How well do first-principles methods describe rock-salt ScS (Fm-3m)?

Resistivity at 300 K: measured: 20 μΩ cm (300 K) | calculated: r²SCAN 34.2 μΩ cm; phonons alone in r2SCAN, at 300 K 31.75 μΩ cm; GGA-PBEsol 24.64 μΩ cm
Lattice constant a: measured: 5.172 Å (300 K, powder X-ray diffraction); 5.166 Å (diffraction); 5.19 Å (NaCl type, 298 K) | calculated: GGA-PBEsol 5.147 Å; GGA-PBE 5.222 Å; r²SCAN 5.217 Å
Band gap: measured: 0 eV (metallic, no gap) | calculated: GGA-PBEsol 0.00 eV; WC 0.00 eV; HSE 0.00 eV; r²SCAN 0.00 eV; SOGGA 0.00 eV; rev-vdW-DF2 0.00 eV; AM05 0.00 eV; M06-SX 0.00 eV; DFT-LDA 0.00 eV; vdW-DF-cx 0.00 eV; GGA-PBE 0.00 eV; r2SCAN-L 0.00 eV; rSCAN 0.00 eV; LDA+SOC 0.00 eV